[DFT (PBEsol)] ordered Sr0.5Ca0.5W0.5Mo0.5O4 (I-4): calculated minimum vertical band gap = 3.728 eV
[DFT (PBEsol)] RbLaO2 (R-3m), on the lattice of KLaO2: hole effective mass (harmonic mean over directions) = 1.095 m0
[HISS] Hf3Nb5Ru4 (I4/mmm): V/N = 17.2 Å^3/atom
[PBEsol+D3(BJ)] ordered Mg0.5Cd0.5O (R-3m), +2.4% biaxial strain parallel to (0001), zero out-of-plane strain: calculated E_g = 1.25 eV
[r2SCAN meta-GGA] Rb2MgSiS4 (I-42m): formation energy = -1.37 eV atom⁻¹
[PET-OMat-S (machine-learned potential)] Ti3NbCu2Al6 (R3m): formation energy = -0.39 eV atom⁻¹
[evGW0@r2SCAN] Ca2PF (Pmmn): calculated minimum vertical band gap = 2.650 eV
[r2SCAN+rVV10] Mg2Zn4Se3Te3 (P3m1): formation energy = -0.82 eV atom⁻¹
[HSE06 hybrid DFT] Mg3Zn4Te7 (R3m): calculated minimum vertical band gap = 2.307 eV
[HSE06 hybrid DFT] Hf2Au3Ag (P4mm): calculated E_g = 0.00 eV
[HSE06 hybrid DFT] Ti2CrN (P-3m1): formation energy = -0.84 eV atom⁻¹
[r2SCAN meta-GGA] ZnAs (Pbca), -1.6% uniaxial strain along [010]: lowest zone-centre optic mode frequency (negative when imaginary) = 56.51 cm^-1, average lattice thermal conductivity at room temperature = 3.321 W/(m K), average lattice thermal conductivity of the isotopically pure crystal at room temperature = 3.337 W/(m K); vs experiment: unstrained ZnAs (Pbca): thermal conductivity 2 W/(m K) (295 K, total conductivity measured at 2-400 K)
[DFT (PBEsol)] Ba2Sn3PbO6 (P1): bulk modulus B = 37 GPa
[DFT (PBEsol)] Cd2SnSiAs4 (I-42m), +3.6% uniaxial strain along [100], other dimensions held: lowest zone-centre optic mode frequency (negative when imaginary) = 46.15 cm^-1
[r2SCAN+SOC] Ti2Ge5C7 (R3m), in the Ti2Si5C7 lattice: calculated minimum vertical band gap = 1.693 eV
[HSE06 hybrid DFT] SrAgP (P63/mmc), on the lattice of BaAgP: calculated E_g = 0.42 eV
[HSE06 hybrid DFT] TiPtSi (F-43m): calculated minimum vertical band gap = 2.637 eV
[r2SCAN+D3(BJ)-ATM] Ge3Ga3Sb3SeS2 (P31m) (remark: doubtful): hole effective mass (harmonic mean over directions) = 0.257 m0
[r2SCAN meta-GGA] ZnV2O6 (Amm2), at 2 GPa (remark: doubtful: the result may have an error that comes from the set-up or the analysis): first-shell V bond distance (max.) = 1.838 Å
[HSE12s+SOC] GeSi6C (R3m), at 5 GPa: V/N = 17.2 Å^3/atom
[PET-OMat-S (machine-learned potential)] BaPtSeO6 (P312): G_H = 41.17 GPa, polycrystalline Young's modulus (Hill) = 108.3 GPa, elastic constant C11 = 195.9 GPa, elastic constant C12 = 97.38 GPa, elastic constant C13 = 52.92 GPa, elastic constant C33 = 121.9 GPa
[DFT (PBEsol)] TaIr4Al5 (P4/mmm): V/N = 14.0 Å^3/atom
[OFR2] Ba2N2F (C2/c): DOS near E_F (about ±0.2 eV) = 0.391 states/eV per atom
[r2SCAN meta-GGA] HgPb2Sn3Te6 (C2/m): DOS near E_F (about ±0.4 eV) = 0.287 states/eV per atom
[PET-OMat-S (machine-learned potential)] ordered HgS0.8Se0.2 (Imm2): formation energy = -0.13 eV atom⁻¹
[DFT (PBEsol)] BaPt2As (I-42d), -3% strain along the [110] axis, no transverse cell relaxation (remark: doubtful): ΔE vs. the undeformed cell = 6.759 meV/atom
[r2SCAN meta-GGA] Mg4PdSn (I422), on the lattice of Mg4PdAl (remark: without LO-TO splitting): highest-frequency Γ mode without LO–TO splitting = 293 cm^-1
[r2SCAN meta-GGA] Ba3ZrSn2O9 (P-3m1) (remark: doubtful): hole effective mass (harmonic mean over directions) = 1.168 m0
[DFT (PBEsol)] ordered Sc0.5Al0.5N (I4_1/amd), at 12 GPa (remark: without LO-TO splitting): highest-frequency Γ mode without LO–TO splitting = 670 cm^-1
[HSE06 hybrid DFT] La2Zn2AsSbO2 (P4mm), +2.4% biaxial strain in the (001) plane: calculated E_g = 0.73 eV
[PET-MAD-S 1.6+D3(BJ) (machine-learned potential)] Ca2H2BrI (P4mm): elastic constant C44 = 20.24 GPa, Poisson's ratio (Voigt–Reuss–Hill average) = 0.218, speed of sound (longitudinal, polycrystalline) = 3.988 km/s, v_t (polycrystal) = 2.394 km/s, Debye temperature from elastic constants = 285.8 K
[HSE06 hybrid DFT] ZnO (F-43m), [110] axis strained uniaxially by -2.4%: crystal density = 5.708 g/cm³, mean nearest-neighbor separation = 1.973 Å, minimum first-shell coordination distance d_min of O = 1.973 Å, first-shell O bond distance (max.) = 1.976 Å, mean transverse normal strain = 0.825 %; vs experiment: unstrained ZnO (hexagonal, P63mc): density 5.66 g/cm³